When corundum-type In2O3 is calculated with PBE, the V/N is 13.2 Å^3/atom. As measured, In2O3 (R-3c) has a volume of 12.61 Å³/atom (diffraction).
We ran MACE-MPA-0 (machine-learned potential) on PbCdSeS (I-4m2) and found that its V/N is 25.6 Å^3/atom.
We ran SevenNet-0 (machine-learned potential) on RuNiCu2Al4 (Cmmm) and found that its V/N is 13.0 Å^3/atom.
When epsilon-Lu2S3 is calculated with MACE-MPA-0 (machine-learned potential), the V/N is 23.7 Å^3/atom.
We ran PET-OMat-S (machine-learned potential) on InGa3AlP5 (R3m) and found that its V/N is 21.9 Å^3/atom.
When monoclinic AlNbO4 is calculated with PBE, the V/N is 12.0 Å^3/atom.
When Ba3SrZr4O12 (Pm) is calculated with rigid-ion Morse (force field) (remark: doubtful), the V/N is 14.7 Å^3/atom.
We ran PBEsol on KLi4TaO5 (P-1) and found that its V/N is 10.8 Å^3/atom.
We ran revPBE+U on SnPbZrTiO6 (R3m) and found that its V/N is 14.2 Å^3/atom.
We ran SevenNet-l3i5 (machine-learned potential) on Mg4Cr4P4BrCl3 (Imm2) and found that its V/N is 23.6 Å^3/atom.
We ran Stillinger-Weber (force field) on Cd4STe3 (Pmm2) and found that its V/N is 31.5 Å^3/atom.
We ran PBE on Ga2AlAs2Sb (Cm) and found that its V/N is 25.7 Å^3/atom.
We ran PET-OMat-S (machine-learned potential) on AlIn5Ga2N6As2 (Imm2) and found that its V/N is 17.0 Å^3/atom.
We ran PBEsol on Pd2TeSe3 (P21) and found that its V/N is 20.4 Å^3/atom.
When antiferrodistortive SrTiO3 is calculated with PBEsol, the V/N is 11.8 Å^3/atom. As measured, it has a volume of 11.84 Å³/atom (diffraction).
When ceria (CeO2) (Fm-3m) is calculated with r²SCAN, the V/N is 13.4 Å^3/atom. In experiments on it, the volume is 13.18 Å³/atom (298 K, diffraction).